Calculated properties

[r2SCAN] BaSr3Ni4Si4 [I4mm], at 1 GPa (remark: without LO-TO splitting): highest zone-center phonon = 364 cm⁻¹
[PET-OMAD-S (machine-learned potential)] cubic In2AuAg [Fm-3m, No. 225] (remark: without LO-TO splitting): highest zone-center phonon = 107 cm⁻¹
[rev-vdW-DF2] rhombohedral ZrS2 [R-3m, No. 166] (remark: without LO-TO splitting): highest zone-center phonon = 316 cm⁻¹; vs lab value: ZrS2 (1T trigonal, P-3m1): highest zone-centre phonon = 334 cm⁻¹ (300 K, micro-Raman spectroscopy)
[HSE06+D3] trigonal S [P3221, No. 154], +3.6% shear, axes [1-100] and [11-20] (remark: without LO-TO splitting): highest zone-center phonon = 524 cm⁻¹; vs lab value: unstrained S (orthorhombic (rhombic), Fddd): highest zone-centre phonon = 477 cm⁻¹ (100 K, Raman-active Ag internal mode, Raman scattering)
[PBEsol] L10 VRh (remark: without LO-TO splitting): highest zone-center phonon = 256 cm⁻¹
[PBEsol] RhPtAl2 [Cmmm] (remark: without LO-TO splitting): highest zone-center phonon = 340 cm⁻¹
[PBEsol] cubic CaPbF6 [Fm-3m, No. 225], at p = 2 GPa (remark: without LO-TO splitting): highest zone-center phonon = 588 cm⁻¹
[PBEsol] hexagonal TiBiTe2 [P-6m2, No. 187] (remark: without LO-TO splitting): highest zone-center phonon = 312 cm⁻¹
[LDA] tetragonal ScRhPd2 [P4/mmm, No. 123] (remark: without LO-TO splitting): highest zone-center phonon = 241 cm⁻¹
[PBEsol] tetragonal BSi2P [I-42d, No. 122], at p = 4 GPa (remark: without LO-TO splitting): highest zone-center phonon = 793 cm⁻¹
[HSEsol] ReIr5 [Cmmm] (remark: without LO-TO splitting): highest zone-center phonon = 223 cm⁻¹
[PET-MAD-S 1.6 (machine-learned potential)] tetragonal W2Mo2Si7Ge [I4mm, No. 107], at p = 3 GPa (remark: without LO-TO splitting): highest zone-center phonon = 439 cm⁻¹
[HSE06] tetragonal PdIn2 [I4/mcm, No. 140] (remark: without LO-TO splitting): highest zone-center phonon = 192 cm⁻¹
[HISS] tetragonal CuAlSnS4 [I-4, No. 82] (remark: without LO-TO splitting): highest zone-center phonon = 458 cm⁻¹
[EAM (force field)] monoclinic TaAu5 [C2/m, No. 12], at p = 6 GPa (remark: doubtful: it relaxed to a cell whose proportions differ from the given one's by over 8%; without LO-TO splitting): highest zone-center phonon = 138 cm⁻¹
[HSE06+D3] orthorhombic LuScTe2BrCl [Pmm2, No. 25], +3% biaxial strain in (001), no Poisson relaxation (remark: without LO-TO splitting): highest zone-center phonon = 264 cm⁻¹